Calculated properties

Task: estimate the vdW-DF result for titanium tungsten oxide (TiWO5) (I4mm) (remark: doubtful).
Answer: hole effective mass (harmonic mean over directions) 1.539 m_e

Task: estimate the PBE result for CoPtAl2 (P4/mmm) (-1% biaxial strain in the (001) plane).
Answer: lattice parameter a 2.972 angstrom, lattice parameter c 5.977 angstrom, ρ_calc 9.687 g/cm3, mean distance to the closest neighbouring atom 2.542 angstrom, shortest Co–neighbor distance in the first coordination shell 2.503 angstrom and largest Co–ligand distance in the first coordination shell 2.503 angstrom

Q: What does PBEsol give for vanadium dioxide(B) (C2/m)?
A: The mean atomic volume is 11.1 A^3/atom.
In the lab, VO2 (C2/m) shows a volume of 11.42 Å³/atom (diffraction).

Q: What does PBEsol give for ordered CuIn0.5Al0.5O2 (C2/m) (ε_[100] = -0.5%, uniaxial) (remark: doubtful)?
A: The strain averaged over the two transverse directions is 0.086 %.